Computed values

At the PBEsol level, Na2ZnPH in P21/m shows an arithmetic mean of the Voigt and Reuss shear moduli of 22.36 GPa, a polycrystalline Young's modulus (Hill) of 55.49 GPa, a VRH Poisson's ratio of 0.241, a polycrystalline longitudinal sound velocity of 4.806 km s⁻¹ and a transverse elastic wave velocity in the polycrystal of 2.807 km s⁻¹. At the MACE-MPA-0 (machine-learned potential) level, tetragonal Cs₂NiH₄ in I4/mmm, no. 139 shows an arithmetic mean of the Voigt and Reuss shear moduli of 5.59 GPa, a polycrystalline Young's modulus (Hill) of 15.16 GPa, a single-crystal elastic constant C11 of 23.65 GPa, a single-crystal elastic constant C12 of 13.79 GPa, a single-crystal elastic constant C13 of 13.84 GPa and a single-crystal elastic constant C33 of 29.45 GPa. At the PET-MAD-S 1.6 (machine-learned potential) level, tetragonal ScZr₄Ru₅ in P4/mmm, no. 123 shows an arithmetic mean of the Voigt and Reuss shear moduli of 66.67 GPa, a polycrystalline Young's modulus (Hill) of 172.4 GPa, a single-crystal elastic constant C11 of 313.0 GPa, a single-crystal elastic constant C12 of 57.07 GPa, a single-crystal elastic constant C13 of 50.69 GPa and a single-crystal elastic constant C33 of 309.2 GPa. At the PET-OMat-S (machine-learned potential) level, hexagonal HfTiGe in P-62m, no. 189 shows an arithmetic mean of the Voigt and Reuss shear moduli of 73.19 GPa, a polycrystalline Young's modulus (Hill) of 186.1 GPa, a single-crystal elastic constant C11 of 225.9 GPa, a single-crystal elastic constant C12 of 86.54 GPa, a single-crystal elastic constant C13 of 99.51 GPa and a single-crystal elastic constant C33 of 199.5 GPa. According to r2SCAN, rock-salt PbTe in Fm-3m has an arithmetic mean of the Voigt and Reuss shear moduli of 26.23 GPa, a polycrystalline Young's modulus (Hill) of 65.07 GPa, a single-crystal elastic constant C11 of 113.8 GPa, a single-crystal elastic constant C12 of 5.79 GPa, a single-crystal elastic constant C44 of 15.43 GPa and a VRH Poisson's ratio of 0.240. Experiment gives it a shear modulus of 22 GPa (cubic, 293 K, polycrystal average from single-crystal data), a Young's modulus of 54.1 GPa (300 K, from measured sound speeds, ultrasonic pulse-echo), a C11 of 104 GPa (rock salt, 300 K), a C12 of 7 GPa (single crystal, 300 K), a C44 of 14.89 GPa (10 K, measured by Houston et al.) and a Poisson's ratio of 0.28 (300 K, from measured sound speeds, ultrasonic pulse-echo). At the r2SCAN level, Be2SbN3 in Cmc21 shows an arithmetic mean of the Voigt and Reuss shear moduli of 123.4 GPa, a polycrystalline Young's modulus (Hill) of 299.3 GPa, a VRH Poisson's ratio of 0.213, a polycrystalline longitudinal sound velocity of 8.080 km s⁻¹, a transverse elastic wave velocity in the polycrystal of 4.879 km s⁻¹ and a Debye characteristic temperature from elastic data of 752.8 K. At the PBEsol level, chalcopyrite AgInSe2 in I-42d shows an arithmetic mean of the Voigt and Reuss shear moduli of 14.36 GPa, a polycrystalline Young's modulus (Hill) of 39.59 GPa, a single-crystal elastic constant C11 of 65.63 GPa, a single-crystal elastic constant C12 of 48.75 GPa, a single-crystal elastic constant C13 of 48.35 GPa and a single-crystal elastic constant C33 of 64.57 GPa. At the rVV10 level, monoclinic CaOCl in C2/m, no. 12 shows an arithmetic mean of the Voigt and Reuss shear moduli of 14.89 GPa, a polycrystalline Young's modulus (Hill) of 38.66 GPa and a VRH Poisson's ratio of 0.298. According to PET-OMAD-S (machine-learned potential), tetragonal PdZrAs₂ in P4/nmm, no. 129 has an arithmetic mean of the Voigt and Reuss shear moduli of 52.81 GPa, a polycrystalline Young's modulus (Hill) of 139.7 GPa, a single-crystal elastic constant C11 of 190.6 GPa, a single-crystal elastic constant C12 of 122.4 GPa, a single-crystal elastic constant C13 of 94.63 GPa and a single-crystal elastic constant C33 of 181.0 GPa. According to SevenNet-l3i5 (machine-learned potential), orthorhombic BaLa₃Sr₄Zn₂ in Amm2, no. 38 has an arithmetic mean of the Voigt and Reuss shear moduli of 10.46 GPa, a polycrystalline Young's modulus (Hill) of 26.44 GPa, a Γ-point frequency of the computational cell's topmost phonon branch of 119.7 cm⁻¹, an E_mix (ref. Ba₂Sr₂Zn and La₂Sr₂Zn, both I4/mmm) of 12.78 meV/atom, a VRH Poisson's ratio of 0.263 and a polycrystalline longitudinal sound velocity of 2.793 km s⁻¹. According to BEEF-vdW, Si4SeS in P-1 has an arithmetic mean of the Voigt and Reuss shear moduli of 19.13 GPa, a polycrystalline Young's modulus (Hill) of 46.47 GPa, a Γ-point frequency of the computational cell's topmost phonon branch of 533.2 cm⁻¹, an E_mix (ref. Si₂Se and Si₂S, both Cmcm) of -2.304 meV/atom and a VRH Poisson's ratio of 0.215. At the MACE-MPA-0 (machine-learned potential) level, Ag2CdO4 in I41/a shows an arithmetic mean of the Voigt and Reuss shear moduli of 35.29 GPa, a polycrystalline Young's modulus (Hill) of 94.03 GPa, a single-crystal elastic constant C11 of 151.1 GPa, a single-crystal elastic constant C12 of 68.75 GPa, a single-crystal elastic constant C13 of 62.22 GPa and a single-crystal elastic constant C33 of 152.1 GPa.